| Formula | Symmetry | Case | lab value | Functional | Remark | Result |
|---|---|---|---|---|---|---|
| BiVC2 | P63mc | -1.2% biaxial strain in the (0001) plane | - | SevenNet-0+D3(BJ) (machine-learned potential) | doubtful: it relaxed to a cell whose proportions differ from the given one's by over 8% | volume 14.4 Å³ per atom |
| ordered In$_{0.5}$Ga$_{0.5}$N | R$\bar{3}$m | - | In0.5Ga0.5N (alloy, wurtzite, P63mc): band gap 1.75 eV (film, 295 K, optical absorption) | rev-vdW-DF2 | doubtful: the gap is so narrow that the bands may be crossed or inverted | theoretical smallest direct gap 0.149 eV |
| TaW$_{2}$Mo$_{3}$ | Pm | -1.5% uniaxial strain along [100] | - | PBEsol | - | density of states within about 0.2 eV of the Fermi level 0.452 states/eV per atom; energy relative to the unstrained cell 3.627 meV/atom; uniaxial stress, positive in tension -4.843 GPa |
| InCu$_{7}$O$_{4}$ | C2/m | - | - | HSE06 | - | theoretical band gap 1.30 eV |
| ZrCl4 | P2/c | -1.2% uniaxial strain along [100] | - | PBE+D3(BJ) | - | energy relative to the unstrained cell 0.262 meV/atom; uniaxial stress, positive in tension -0.172 GPa |
| HfGeSi | F222 | - | - | r2SCAN | - | formation energy -0.44 eV per atom |
| SnGe4SeTe4 | Cm | +2% biaxial strain in the (010) plane | - | PBEsol | - | theoretical band gap 0.15 eV |
| alpha-zirconium nitride chloride | Pmmn | - | - | PBE+D3(BJ) | - | density 3.984 g/cm³; mean distance to the nearest neighbour 2.296 Å; lattice constant a 3.529 Å; lattice constant b 4.124 Å; lattice constant c 8.058 Å; mean distance from the Cl site to its 2 nearest neighbours 2.608 Å |